Calculated properties

- hexagonal PbCdCa (P-62m, #189), at the lattice parameters of CaCdSn: LDA density of states within about 0.2 eV of the Fermi level 0.170 states/eV per atom
- tetragonal CuSbF2Br2 (P4mm, #99), at the lattice parameters of CuSbF2Cl2: PBE+D3 density of states within about 0.2 eV of the Fermi level 0.090 states/eV per atom
- cubic InLuSr2 (Fm-3m, #225), at the lattice parameters of Sr2LaIn: WC density of states within about 0.2 eV of the Fermi level 0.572 states/eV per atom, mean Fermi velocity 3.570 10⁵ m/s
- trigonal NbZrHfN3 (P3m1, #156): optB88-vdW density of states within about 0.2 eV of the Fermi level 0.373 states/eV per atom
- A15 Cr3Si: WC density of states within about 0.2 eV of the Fermi level 0.676 states/eV per atom
- tetragonal Ta3Si5 (P4/mmm, #123): LDA density of states within about 0.2 eV of the Fermi level 0.782 states/eV per atom
- orthorhombic MnP, uniaxial strain ε = +3% along [010]: PBE density of states within about 0.2 eV of the Fermi level 0.494 states/eV per atom, spin polarisation near the Fermi level -52.27 %, largest spin moment on one atom 1.555 μB, uniaxial stress, positive in tension 5.053 GPa; vs measured: unstrained MnP (Pnma): ordered moment 1.3 μB (for Mn)
- rhombohedral NiCoSi4 (R-3m, #166), (0001) in-plane biaxial strain of +3%, no out-of-plane cell relaxation: vdW-DF-cx density of states within about 0.2 eV of the Fermi level 0.219 states/eV per atom, energy relative to the unstrained cell 25.80 meV/atom, mean in-plane stress, positive in tension 9.757 GPa
- CoO2, free-standing 2D crystal, ΔL/L_0 = +3.2% along the in-plane direction orthogonal to a shortest lattice vector, other dimensions clamped: PBEsol density of states within about 0.2 eV of the Fermi level 0.735 states/eV per atom, spin polarisation near the Fermi level -72.94 %, largest spin moment on one atom 0.758 μB, energy relative to the unstrained cell 9.168 meV/atom, uniaxial stress, positive in tension 4.240 N/m
- orthorhombic AgIr (Cmmm, #65): LAK density of states within about 0.2 eV of the Fermi level 0.915 states/eV per atom, mean Fermi velocity 4.236 10⁵ m/s
- FeNiB2 (I-4m2), +1.2% biaxial strain in the (100) plane: PBE density of states within about 0.2 eV of the Fermi level 0.595 states/eV per atom, spin polarisation near the Fermi level -29.20 %, largest spin moment on one atom 1.275 μB, energy relative to the unstrained cell 2.714 meV/atom, mean in-plane stress, positive in tension 4.598 GPa
- GeSe2 (P-3m1): rVV10 density of states within about 0.2 eV of the Fermi level 0.365 states/eV per atom, shear modulus (Hill average) 12.34 GPa, Young's modulus (Hill average) 33.21 GPa, elastic constant C11 93.12 GPa, elastic constant C12 36.91 GPa, elastic constant C13 31.26 GPa; vs measured: GeSe2 (amorphous): shear modulus 11 GPa, Young's modulus 27.5 GPa
- tetragonal GaCuSe2 (P4/mmm, #123): PBEsol density of states within about 0.2 eV of the Fermi level 0.401 states/eV per atom, mean Fermi velocity 7.590 10⁵ m/s, energy relative to the I-42d structure 201.7 meV/atom
- tetragonal ZnCu2Ga (P4/mmm, #123), at the lattice parameters of NiCu2Zn: PBE density of states within about 0.2 eV of the Fermi level 0.247 states/eV per atom, mean Fermi velocity 11.39 10⁵ m/s
- trigonal MoNb2TiN4 (P-3m1, #164), (0001) in-plane biaxial strain of -1.5%, no out-of-plane cell relaxation: PBEsol density of states within about 0.2 eV of the Fermi level 0.383 states/eV per atom, energy relative to the unstrained cell 11.90 meV/atom, mean in-plane stress, positive in tension -12.37 GPa
- trigonal ordered Ba0.5Ca0.5Si2 (P-3m1, #164): PBE density of states within about 0.2 eV of the Fermi level 0.251 states/eV per atom, shear modulus (Hill average) 34.63 GPa, Young's modulus (Hill average) 85.97 GPa, elastic constant C11 124.7 GPa, elastic constant C12 46.34 GPa, elastic constant C13 28.90 GPa
- FeBiSbTe4, sheet: LDA density of states within about 0.2 eV of the Fermi level 1.022 states/eV per atom, spin polarisation near the Fermi level -46.61 %, largest spin moment on one atom 2.849 μB
- MoCrN (P4/nmm): rSCAN density of states within about 0.2 eV of the Fermi level 0.489 states/eV per atom
- cubic ZnIrLi2 (F-43m, #216): PBEsol density of states within about 0.2 eV of the Fermi level 0.307 states/eV per atom, mean Fermi velocity 6.061 10⁵ m/s, shear modulus (Hill average) 35.11 GPa, Young's modulus (Hill average) 93.79 GPa, elastic constant C11 110.3 GPa, elastic constant C12 87.47 GPa
- orthorhombic WIrO5 (Amm2, #38), uniaxial strain ε = +2% along [010]: PBEsol density of states within about 0.2 eV of the Fermi level 0.259 states/eV per atom, energy relative to the unstrained cell 6.136 meV/atom, uniaxial stress, positive in tension 7.327 GPa
- tetragonal Pt5CoFe4 (P4/mmm, #123), uniaxial strain ε = -2.25% along [100]: BLYP density of states within about 0.2 eV of the Fermi level 0.721 states/eV per atom, spin polarisation near the Fermi level -40.66 %, largest spin moment on one atom 2.780 μB
- rutile TaO2 (P42/mnm), +1% biaxial strain in the (001) plane: PBE density of states within about 0.2 eV of the Fermi level 0.388 states/eV per atom, energy relative to the unstrained cell 2.965 meV/atom, mean in-plane stress, positive in tension 4.279 GPa
- hexagonal SnMn3 (P63/mmc, #194): LDA density of states within about 0.2 eV of the Fermi level 1.182 states/eV per atom, spin polarisation near the Fermi level 31.67 %, largest spin moment on one atom 1.573 μB; vs measured: ordered moment 3 μB (hexagonal, AB-stacked breathing kagome, for Mn, neutron diffraction)
- orthorhombic IrRuO4 (Cmmm, #65), biaxially strained by -0.8% in the (010) plane: PBEsol density of states within about 0.2 eV of the Fermi level 0.459 states/eV per atom, energy relative to the unstrained cell 3.193 meV/atom, mean in-plane stress, positive in tension -5.927 GPa